Simulation summary

Crystal	Space group	Case	measured	Functional	Remark	Result
tetragonal Ba3ZnP2O	P4/mmm	P = 3 GPa	-	evGW@r2SCAN	-	calculated minimum direct band gap 1.422 eV
α-krypton difluoride	-	P = 2 GPa	-	HSE06+D3	-	volume strain εV -13.28 %
monoclinic CaBiSe2Br	C2/m	-	-	GLLB-SC	-	directional harmonic mean hole mass ⟨1/mh*⟩⁻¹ 1.976 m_0
orthorhombic TaTiNb5Pd	Immm	-2.4% uniaxial strain parallel to [100]	-	PET-MAD-S 1.6 (machine-learned potential)	-	strain energy per atom 3.072 meV atom⁻¹; axial stress under uniaxial loading (tensile positive) -2.369 GPa
rhombohedral ordered Mg0.8Zn0.2Te	R-3m	-	-	N12	-	average volume per atom 24.9 Å³/atom
tetragonal KAu2PO4	I-42m	-	-	DFT-HSE06	doubtful	calculated bandgap energy 0.64 eV
Ca3FeN3	Cmcm	-	-	PBEsol+DMFT	-	largest long-lived d-shell local moment in the paramagnetic state 2.626 μB; largest unscreened (instantaneous) d-shell local moment 2.891 μB
rutile molybdenum dioxide	-	under biaxial strain of -1.5% in the (110) plane	-	TM	-	net magnetic moment μ 0.67 μB/atom
TiSi2-type RuAl2	-	-	Debye temperature = 520 K (orthorhombic TiSi2 type, ceramic, from elastic constants, ultrasonic pulse echo)	PET-OMat-S (machine-learned potential)	-	G_VRH 91.73 GPa; polycrystalline Young's modulus (Hill) 232.0 GPa; VRH Poisson's ratio 0.264; longitudinal sound speed in the polycrystalline material 6.856 km/s; polycrystalline shear wave velocity 3.881 km/s; Debye temperature (elastic) 532.0 K
triclinic C7H7Cl2CuN7	P-1	-	-	r2SCAN+D3(BJ)	-	maximum local spin moment 0.613 μB
monoclinic PdPt4	C2/m	-1% uniaxial strain parallel to [010]	-	SevenNet-l3i5 (machine-learned potential)	-	average volume per atom 15.6 Å³/atom
orthorhombic GeH3BrClF	Pnma	-	-	PET-MAD-S 1.6+D3(BJ) (machine-learned potential)	without LO-TO splitting	highest Γ-point phonon frequency 2212 cm-1
MgCd2F6	P-31m	-	-	DFT (LDA)	doubtful: it relaxed to a cell whose proportions differ from the given one's by over 8%	directional harmonic mean hole mass ⟨1/mh*⟩⁻¹ 1.590 m_0
Mg2Sc3MnS8	R-3m	at 1 GPa	-	DFT-PBEsol	-	D(E) averaged from about 0.4 eV below to about 0.4 eV above EF 0.162 states/eV per atom; electron spin polarization in an energy window around EF 74.22 %; maximum local spin moment 3.591 μB
trigonal Cr4TiSe8	P-3m1	-	-	mBEEF	-	net magnetic moment μ 0.88 μB/atom
tetragonal MoFeGa	I4mm	-	-	DFT-HSE06	doubtful	stiffness matrix element C13 183.3 GPa; stiffness matrix element C33 316.6 GPa; stiffness matrix element C44 140.3 GPa; VRH Poisson's ratio 0.295; longitudinal sound speed in the polycrystalline material 6.302 km/s; polycrystalline shear wave velocity 3.396 km/s
tetragonal ordered CdSe0.5Te0.5	P-4m2	-	-	CHGNet 0.3.0+D3(BJ) (machine-learned potential)	-	softest optical mode frequency at q = 0 (negative if unstable) 17.73 cm-1
rhombohedral Ge3Sc2Se3Te3	R3m	P = 4 GPa	-	TM	-	D(E) averaged from about 0.4 eV below to about 0.4 eV above EF 0.236 states/eV per atom
CoMoAs2	P63/mmc	-	-	DFT (LDA)	-	average volume per atom 14.5 Å³/atom
trigonal ordered MoS0.5Te1.5	P3m1	P3m1 ordered phase, 18% dissimilar pairs	-	DFT-HSE06	doubtful: it includes the strain energy of another functional's geometry	energy difference ΔE with respect to the P3m1 arrangement having 22% dissimilar-atom pairs 0.154 meV atom⁻¹
rhombohedral Ag2MnSeO6	R3	-	-	DFT-r2SCAN	-	maximum local spin moment 2.807 μB; median optical transition energy 4.575 eV
rhombohedral Bi6TeO12	R-3	-	-	HLE16	-	orientationally averaged electronic relative permittivity εr,∞ 5.051; n∞ (orientational average) 2.248; extraordinary minus ordinary refractive index 0.142
triclinic Nb3VAu2	P1	-	-	PET-MAD-S 1.6 (machine-learned potential)	-	average volume per atom 17.0 Å³/atom
tetragonal Li10GeP2S12	P4_2mc	-	Li10GeP2S12 (P42/nmc): density = 2.1 g/cm³ (approximate value)	DFT-HSE06	-	volumetric mass density 2.020 g/cc; avg. NN distance rNN 2.233 Å; unit-cell parameter a 8.763 Å; lattice parameter c 12.61 Å; ⟨dNN⟩ (Ge site, 4-fold coordination) 2.223 Å